{"compound": "Sb₃V₃N₈", "space_group": "#6", "method": "LAK", "direction-averaged hole mass mh (harmonic mean) [m_0]": 0.829}
{"compound": "SiGe₅N₈", "space_group": "#6", "system": "under biaxial strain of -1.5% in the (001) plane", "method": "r2SCAN", "volume [Å^3/atom]": 12}
{"compound": "NiAs-type nickel(II) telluride", "method": "PET-OMat-S (machine-learned potential)", "volume [Å^3/atom]": 18, "lab value": "volume = 18.15 Å³/atom (diffraction)"}
{"compound": "Ga₂PAs", "space_group": "#8", "system": "ε_biax = -3% in the (100) plane, all other strains zero", "method": "PBEsol", "direction-averaged hole mass mh (harmonic mean) [m_0]": 0.183, "energy difference ΔE with respect to the unstrained lattice [meV/atom]": 25.13, "average in-plane normal stress (+ tensile, − compressive) [GPa]": -6.507}
{"compound": "ZrNb₃Si₂C₆", "space_group": "#156", "method": "r2SCAN", "calculated bandgap energy [eV]": 0.0}
{"compound": "InGa₇P₈", "space_group": "#156", "system": "under biaxial strain of +3% in the (0001) plane", "method": "PET-OMat-S (machine-learned potential)", "energy difference ΔE with respect to the unstrained lattice [meV/atom]": 19.32, "average in-plane normal stress (+ tensile, − compressive) [GPa]": 4.498}
{"compound": "GaAlAsSb", "space_group": "#8", "method": "PET-MAD-S 1.6 (machine-learned potential)", "formation energy [eV per atom]": -0.4}
{"compound": "W₂AlC", "space_group": "#194", "system": "keeping the V₂AlC lattice", "method": "MS2", "N(E) within ~0.2 eV of EF [states/eV per atom]": 0.490}
{"compound": "K3Cl2Br", "space_group": "P-6m2", "system": "on the lattice of Rb3Cl2Br", "method": "PBE", "lowest zone-centre optic mode frequency (negative when imaginary) [cm⁻¹]": 31.60, "average electronic part of the relative permittivity": 2.231}
{"compound": "AgCu₄As₃S₄", "space_group": "#6", "method": "PET-OMAD-S (machine-learned potential)", "volume [Å^3/atom]": 19}
{"compound": "SmFe2Sb2", "space_group": "I4/mmm", "method": "PBE", "formation energy [eV per atom]": -0.3}
{"compound": "SbSI (antimony sulfoiodide)", "space_group": "#62", "method": "PBE+D2", "calculated bandgap energy [eV]": 1.6, "lab value": "optical gap = 1.95 eV (paraelectric, 300 K, optical absorption edge)"}
{"compound": "CsCl-type ruthenium aluminide", "method": "rev-vdW-DF2", "N(E) within ~0.2 eV of EF [states/eV per atom]": 0.802, "mean magnitude of the group velocity on the Fermi surface [10⁵ m/s]": 5.553, "arithmetic mean of the Voigt and Reuss shear moduli [GPa]": 107.0, "Young's modulus (Voigt–Reuss–Hill average) [GPa]": 273.4, "second-order elastic constant C11 [GPa]": 319.6, "second-order elastic constant C12 [GPa]": 148.0, "lab value": "shear modulus = 106 GPa (polycrystal, experimental column of Table 8), Young's modulus = 271 GPa (polycrystal, experimental column of Table 8)"}
{"compound": "CdZnO₂", "space_group": "#156", "system": "ε_biax = +2% in the (0001) plane, all other strains zero", "method": "PET-OMat-S (machine-learned potential)", "remark": "without LO-TO splitting", "ω_max(Γ) [cm⁻¹]": 482}
{"compound": "Hf₃ZrO₈", "space_group": "#12", "method": "LDA", "a-axis lattice constant [Å]": 9.578, "lattice constant b [Å]": 6.383, "unit-cell edge length c [Å]": 4.789, "density ρ [g/cm^3]": 8.560, "mean nearest-neighbor separation [Å]": 2.066, "conventional unit cell angle β [degrees]": 90.07}
{"compound": "CdZn₃O₄", "space_group": "#8", "system": "under biaxial strain of +2.25% in the (001) plane", "method": "PBE", "energy difference ΔE with respect to the unstrained lattice [meV/atom]": 6.192, "average in-plane normal stress (+ tensile, − compressive) [GPa]": 3.404}
{"compound": "rutile vanadium dioxide", "space_group": "#136", "method": "r2SCAN+rVV10", "N(E) within ~0.2 eV of EF [states/eV per atom]": 0.439, "near-EF spin polarization [%]": 100, "highest spin moment of any atom [μ_B]": 1.114}
{"compound": "Hf₄Ni₇Ge₆", "space_group": "#229", "system": "under biaxial strain of +1.5% in the (001) plane", "method": "PBEsol", "volume [Å^3/atom]": 14}
{"compound": "Ga₃ScO₆", "space_group": "#8", "method": "PBEsol", "a-axis lattice constant [Å]": 12.54, "lattice constant b [Å]": 3.109, "unit-cell edge length c [Å]": 5.885, "density ρ [g/cm^3]": 5.205, "mean nearest-neighbor separation [Å]": 1.879, "conventional unit cell angle β [degrees]": 103.2}
{"compound": "four-layer hexagonal barium ruthenate", "system": "under biaxial strain of +2% in the (0001) plane", "method": "PBEsol", "average in-plane normal stress (+ tensile, − compressive) [GPa]": 4.634}
{"compound": "GeSi2N4", "space_group": "R3m", "system": "at 16 GPa", "method": "PBEsol", "volume [Å^3/atom]": 8}
{"compound": "K₂CaC₂O₆", "space_group": "#166", "method": "PBEsol", "a-axis lattice constant [Å]": 5.377, "unit-cell edge length c [Å]": 18.00, "density ρ [g/cm^3]": 2.635, "mean nearest-neighbor separation [Å]": 1.665, "shortest O nearest-neighbour distance [Å]": 1.296, "longest center-to-vertex distance in the O coordination polyhedron [Å]": 1.296, "lab value": "a = 5.38, c = 18.12 Å (bütschliite), density = 2.61 g/cm³ (bütschliite, X-ray density)"}
{"compound": "spinel CoNi₂O₄", "space_group": "#227", "method": "PBE+U", "highest spin moment of any atom [μ_B]": 3.080}
{"compound": "BiAsSeTe₂", "system": "freestanding sheet, keeping the BiInSeTe₂ lattice", "method": "HSE03", "remark": "doubtful", "ionization energy [eV]": 5.6}